{"formula": "CsCl-type BaTe", "measured": "BaTe (Fm-3m): volume 42.62 Å³/atom (diffraction)", "xc": "PET-MAD-S 1.6 (machine-learned potential)", "cell volume per atom [A^3/atom]": 37.9}
{"formula": "Hf2Ge", "sg": "I4/mcm", "case": "-1% uniaxial strain along [110]", "xc": "LDA", "cell volume per atom [A^3/atom]": 18.3}
{"formula": "TiGe", "sg": "Cmcm", "xc": "r2SCAN", "cell volume per atom [A^3/atom]": 16.0}
{"formula": "Zr2Ta3Ir", "sg": "R-3m", "xc": "PBEsol", "cell volume per atom [A^3/atom]": 18.9}
{"formula": "Fe3Ge", "sg": "Pm-3m", "case": "-3% uniaxial strain along [111]", "measured": "unstrained Fe3Ge (P63/mmc): volume 12.21 Å³/atom (diffraction)", "xc": "LDA", "cell volume per atom [A^3/atom]": 11.0}
{"formula": "IrNiCu2", "sg": "Pmm2", "xc": "LDA", "cell volume per atom [A^3/atom]": 11.7}
{"formula": "NiAgC4N4", "sg": "Cmcm", "xc": "rVV10", "cell volume per atom [A^3/atom]": 16.5}
{"formula": "ordered Zr0.5Ti0.5Au4", "sg": "P4/m", "xc": "PBEsol", "cell volume per atom [A^3/atom]": 17.0}
{"formula": "SrPd2Pt2Ag", "sg": "Imm2", "xc": "HSE06", "cell volume per atom [A^3/atom]": 18.5}
{"formula": "BaGa4Ge3", "sg": "P4/mmm", "xc": "AM05", "cell volume per atom [A^3/atom]": 21.3}
{"formula": "Te4Bi3AsSe2", "sg": "Cm", "xc": "r2SCAN+D3(BJ)", "cell volume per atom [A^3/atom]": 31.5}
{"formula": "Ir2Hg5", "sg": "C2/m", "xc": "r2SCAN+SOC", "cell volume per atom [A^3/atom]": 22.1}